[hybrid DFT (HSE06)] chalcopyrite ZnSiP2: calculated direct gap E_g^dir = 1.98 eV, calculated band gap in the presence of spin-orbit coupling = 1.98 eV; vs lab value: smallest direct gap = 2.96 eV (298 K), band gap = 2.1 eV (chalcopyrite, earlier experiments on single crystals)
[hybrid DFT (HSE06)] BaCaYSbO6 (space group F-43m): calculated direct gap E_g^dir = 5.29 eV, calculated band gap in the presence of spin-orbit coupling = 5.29 eV, calculated min. direct gap (incl. SOC) = 5.29 eV
[hybrid DFT (HSE06)] LiMnPa2Se6 (space group R3): calculated direct gap E_g^dir = 2.00 eV
[GW (G0W0 from r2SCAN)] Rb2NaTmCl6 (space group Fm-3m) (remark: 4f levels left out): calculated direct gap E_g^dir = 8.33 eV, quasiparticle residue at the top of the valence band = 0.81, quasi-particle pole strength at the conduction band bottom = 0.87
[hybrid DFT (HSE06)] BaEu2NiO5 (space group Immm): calculated direct gap E_g^dir = 1.47 eV
[hybrid DFT (HSE06)] Tl2Ca(CO3)2 (space group R-3m): calculated direct gap E_g^dir = 4.93 eV, calculated band gap in the presence of spin-orbit coupling = 4.70 eV, calculated min. direct gap (incl. SOC) = 4.70 eV
[hybrid DFT (HSE06)] NaCeSn2Br8 (space group P2/m): calculated direct gap E_g^dir = 3.40 eV
[hybrid DFT (HSE06)] BaSmFe2O5 (space group P4/mmm) (remark: 4f levels left out): calculated direct gap E_g^dir = 1.65 eV
[hybrid DFT (HSE06)] Cu2MnTeO6 (space group R3): calculated direct gap E_g^dir = 0.07 eV
[hybrid DFT (HSE06)] RbBiCl4 (space group C2/c): calculated direct gap E_g^dir = 4.55 eV, calculated band gap in the presence of spin-orbit coupling = 3.55 eV, calculated min. direct gap (incl. SOC) = 3.59 eV
[hybrid DFT (HSE06)] Cs2TeI2Cl4 (space group I4/mmm): calculated direct gap E_g^dir = 2.45 eV, calculated band gap in the presence of spin-orbit coupling = 2.08 eV, calculated min. direct gap (incl. SOC) = 2.27 eV
[hybrid DFT (HSE06)] C9H9F3N2O3S (space group P2_1): calculated direct gap E_g^dir = 4.57 eV, calculated band gap in the presence of spin-orbit coupling = 4.56 eV